First-principles data

Zr2GeSiO8 (P3), +1.5% uniaxial strain along [11-20]
functional: DFT-PBEsol
volume: 24 Å3/atom

SnCSi₂O₈ (Pmmm)
functional: r2SCAN+rVV10
remark: doubtful: it includes the strain energy of another functional's geometry
heat of formation: -1.5 eV atom⁻¹

NbMo₂S₃Se₃ (P3m1)
functional: DFT (LDA)
calculated band-gap energy: 0.0 eV

NaCrN₂ (I4̄2d), under biaxial strain of +0.8% in the (001) plane
functional: DFT-PBE
total magnetic moment per atom: 0.2 Bohr magnetons per atom

colquiriite-type LiSrAlF₆, at the lattice parameters of LiCaAlF₆
functional: DFT-PBE
mean distance to the closest neighbouring atom: 1.895 Å
avg. NN distance at the Sr site (6 neighbors): 2.378 Å

HfSe₂, free-standing 2D crystal
functional: DFT-PBEsol
lowest zone-center optical phonon frequency (negative if imaginary): 96.19 cm-1

K2TaVO6 (Amm2)
functional: MACE-MPA-0 (machine-learned potential)
arithmetic mean of the Voigt and Reuss shear moduli: 48.29 GPa
Young's modulus (Voigt–Reuss–Hill average): 122.5 GPa
Voigt-Reuss-Hill Poisson ratio ν_VRH: 0.268
longitudinal sound velocity v_l (polycrystalline): 5.403 km s⁻¹
transverse wave speed c_T in a polycrystalline solid: 3.041 km s⁻¹
Debye temperature Θ_D from the average sound velocity: 429.3 K

cubic BaTiO3 (Pm-3m), at 4 GPa, started as I4/mcm
functional: DFT-PBEsol
volume: 12 Å3/atom
observed: BaTiO3 (Pm-3m) at ambient pressure: volume 13.14 Å³/atom (298 K, diffraction)